DFT results

PtCoB2 (P21/m, monoclinic) / SCAN / average DOS within approximately ±0.2 eV of the Fermi level 0.489 states/eV per atom
Ca2Y2CP2 (P-6m2, hexagonal) / PBE (remark: doubtful: it includes the strain energy of another functional's geometry) / enthalpy of formation -0.65 eV/atom
Sr2BiTaO6 (P4/mmm, tetragonal) / vdW-DF2 / theoretical band gap E_g 0.00 eV
WTaS2Se2 (P-6m2, hexagonal) / PBEsol / theoretical band gap E_g 0.00 eV
Zn2BiVO6 (P-1) / PBE+U / unit-cell parameter a 5.815 Å / lattice parameter b 6.938 Å / c-axis lattice parameter 7.046 Å [observed: a = 5.729 Å (powder XRD, on the paper's own axes)]
beta-indium(III) iodide, biaxially strained by -1.5% in the (001) plane / r²SCAN+D3(BJ) / unit-cell parameter a 9.720 Å / lattice parameter b 6.030 Å / c-axis lattice parameter 12.42 Å / mass density 4.743 g/cm³ / mean nearest-neighbour distance 2.717 Å / min. In–1NN distance 2.668 Å [observed: unstrained InI3 (monoclinic, P21/c): density 4.69 g/cm³ (298 K)]
Zn5Se2Te3 (I-4m2, tetragonal) / RPBE / minimum optical phonon frequency ω_min at the Γ point (imaginary modes negative) 39.44 cm^-1
Ni2GaBi (Pmn21, orthorhombic), ε_[001] = +1.5%, uniaxial / LAK / average DOS within approximately ±0.2 eV of the Fermi level 0.584 states/eV per atom
NaCu7O4 (C2/m) / PBEsol (remark: doubtful) / hole conductivity effective mass (directional harmonic mean) 0.988 m_0
h-boron nitride, ε_[0001] = +1.5%, uniaxial / rev-vdW-DF2 (remark: doubtful) / hole conductivity effective mass (directional harmonic mean) 1.150 m_0
TiMoRh3Co3 (P4mm, tetragonal) / PBEsol / volume per atom 12.5 Å³/atom
Ni3Sb (Pm-3m, cubic) / PBEsol / mass density 9.913 g/cm³ / mean nearest-neighbour distance 2.603 Å / unit-cell parameter a 3.681 Å / Sb-site bond length averaged over the 12 nearest neighbours 2.603 Å